Calculated properties

Calculations on Nb₂RuNi (space group P4/mmm, No. 123) with MS-PBEl yield a volume per atom of 14.8 Å³ per atom.
With r²SCAN, we obtain for ScNbO4 (space group C2/m) a volume per atom of 13.7 Å³ per atom.
With GGA-PBEsol, we obtain for Cs2RbAlCl6 (space group Fm-3m) a volume per atom of 31.0 Å³ per atom.
Calculations on V₃Mo₃Sn₂ (space group R32, No. 155) with HSEsol yield a volume per atom of 15.1 Å³ per atom.
With MS-B86bl, we obtain for BaSrGa (space group F-43m, No. 216) a volume per atom of 43.3 Å³ per atom.
Measurements on unstrained Fe3Pt (Pm-3m) find a volume of 12.97 Å³/atom (diffraction). With r²SCAN, we obtain for L12 Fe₃Pt (space group Pm-3m, No. 221) (-1.5% biaxial strain in the (111) plane) a volume per atom of 13.1 Å³ per atom.
Calculations on AuLiCuPSe₄ (space group I-4, No. 82) with PBEsol+D4 yield a volume per atom of 21.2 Å³ per atom.
With OFR2, we obtain for Li₂PbGeS₄ (space group I-42m, No. 121) a volume per atom of 20.3 Å³ per atom.